* Hf3Sc3CoSb2 (hafnium scandium cobalt antimonide) in P-62m, No. 189: PBEsol cell volume per atom 20.6 Å3/atom
* EuZnIn in Imm2, -0.8% biaxial strain in the (001) plane: PBEsol cell volume per atom 23.6 Å3/atom
* Au4In3Sn3Sb2 (gold indium tin antimonide) in R3m, No. 160, +1% biaxial strain in the (0001) plane, other dimensions held: PBEsol DOS within ~0.4 eV of EF 0.441 states/eV per atom, strain energy 2.363 meV atom⁻¹, ⟨σ∥⟩ (tension positive) 1.463 GPa
* Sc2TiC2 (scandium titanium carbide) in C2/m, No. 12: PET-OMat-S (machine-learned potential) minimum optical phonon frequency ω_min at the Γ point (imaginary modes negative) 180.2 1/cm
* CsLiHgTe2 in I-4m2: PET-MAD-S 1.6 (machine-learned potential) minimum optical phonon frequency ω_min at the Γ point (imaginary modes negative) 41.05 1/cm
* intermetallic AuPd2CuSn2 in P3m1, No. 156, +1% uniaxial strain along [1-100]: r²SCAN+D3(BJ)+SOC cell volume per atom 16.6 Å3/atom
* As2SO2 in C2, No. 5, +4.5% biaxial strain in the (001) plane, other dimensions held: r²SCAN+D3(BJ) hole effective mass mh* harmonically averaged over directions 1.110 m₀, strain energy 17.32 meV atom⁻¹, ⟨σ∥⟩ (tension positive) 3.057 GPa
* pseudocubic Si3P4 in P-43m: PET-OMat-S (machine-learned potential) (remark: without LO-TO splitting) highest Γ-point phonon frequency 500 1/cm [measured: Si3P4 (P-43m): highest zone-centre phonon 494 cm⁻¹ (nanostructure, infrared absorption)]
* intermetallic CrIr2 in Cmcm, No. 63: PBEsol cell volume per atom 13.1 Å3/atom
* Ga2AlAs3 (gallium aluminum arsenide) in I-4m2, No. 119: LDA minimum optical phonon frequency ω_min at the Γ point (imaginary modes negative) 73.36 1/cm
* Au2SnS2Se in Cmc21, No. 36: LDA calculated band gap 0.80 eV
* intermetallic WCo2Ni in P4/mmm, No. 123: LDA average electron speed at the Fermi level 2.396 10⁵ m/s
* VTi3S4Te4 in P3m1, No. 156: PBEsol magnetic moment 0.07 μ_B/atom
* intermetallic Co2Pt2NiAl5 in Amm2, No. 38, -1.2% uniaxial strain along [010]: PBEsol calculated band gap 0.00 eV
* NbCrF6 (niobium chromium fluoride) in P4/mmm, No. 123: PET-OMat-S (machine-learned potential) (remark: without LO-TO splitting) highest Γ-point phonon frequency 577 1/cm
* intermetallic Mg3Cu2In2 in R-3m, No. 166: MACE-MPA-0 (machine-learned potential) cell volume per atom 19.6 Å3/atom
* PtSi2O4 in P21/c: rev-vdW-DF2 hole effective mass mh* harmonically averaged over directions 0.633 m₀, median optical transition energy 5.932 eV
* intermetallic MgPd5Cd2 in I4/mmm, No. 139: PBEsol cell volume per atom 15.7 Å3/atom
* Ag4AlGaB2S8 in C2, No. 5: PBEsol calculated Eg (direct) 1.890 eV
* intermetallic LaY3Ag2 in P4/mmm, No. 123, +2.4% uniaxial strain along [110]: PBEsol DOS within ~0.2 eV of EF 1.140 states/eV per atom, strain energy 3.016 meV atom⁻¹, uniaxial stress (tension positive) 1.508 GPa
* Ag2HfSe3 (silver hafnium selenide) in C2/m, No. 12: HSE06 cell volume per atom 24.1 Å3/atom
* Ba2PdNiSb2 (barium palladium nickel antimonide) in P-6m2, No. 187: MACE-MPA-0 (machine-learned potential) bulk modulus B 49 GPa
* intermetallic Lu4CuIn3 in P4/mmm, No. 123, +1.6% biaxial strain in the (001) plane: PBEsol cell volume per atom 22.9 Å3/atom
* Co2HfSi2 in I4/mmm, +3% uniaxial strain along [110], other dimensions held: r2SCAN (remark: doubtful) strain energy 13.17 meV atom⁻¹
* Ba2BiSbO6 in R-3, +1% biaxial strain in the (0001) plane: QSGW calculated Eg (direct) 4.918 eV, median optical transition energy 9.671 eV
* Y4Te3S4 in C2/m, No. 12: HSE06 calculated band gap 2.16 eV
* HoCoC (holmium cobalt carbide) in P42/mmc, No. 131, at 2.5 GPa: PBEsol volume strain εV -1.822 %
* Fe4Ga3Si (iron gallium silicide) in Im-3m, No. 229: r2SCAN cell volume per atom 12.1 Å3/atom
* FePd2PtNi4 in Pmmm: PET-OMat-S (machine-learned potential) minimum optical phonon frequency ω_min at the Γ point (imaginary modes negative) 95.37 1/cm
* Sr2MnWO6 (strontium manganese tungsten oxide) in P21/c, No. 14, +2.4% biaxial strain in the (100) plane: PBEsol (remark: not the ground state; doubtful: the gap is so narrow that the bands may be inverted) hole effective mass mh* harmonically averaged over directions 0.745 m₀
* intermetallic LaCuAuSn2 in I-4m2, No. 119, on the lattice of LaCuAuGe2: HSE06 DOS within ~0.2 eV of EF 0.196 states/eV per atom
* InSeI in P3m1, on the lattice of InSeBr: HSE06+D3 calculated band gap 2.07 eV